First-principles data

Experimentally, GaN (P63mc) has an ionisation energy of 7.5 eV (p-type; sum of electron affinity and band gap).
Task: estimate the r²SCAN result for the (110) facet of β-gallium nitride (thickness t = 9.5 Å).
Answer: ionization potential 6.07 eV

When the (110) surface of GaSb (F-43m) is measured, the ionisation energy is 4.91 eV ((110) face).
Q: What does GGA-PBEsol give for the (110) facet of gallium antimonide (GaSb) (thickness t = 10.8 Å)?
A: The ionization potential is 4.53 eV.

Task: estimate the PBE+D3(BJ) result for a free-standing 2D crystal of silicon arsenide (SiAs).
Answer: ionization potential 5.41 eV

Q: What does DFT-LDA give for the (11$\bar{2}$0) facet of CaFI (P6$_{3}$/mmc, hexagonal) (thickness t = 8.3 Å)?
A: The ionization potential is 5.64 eV.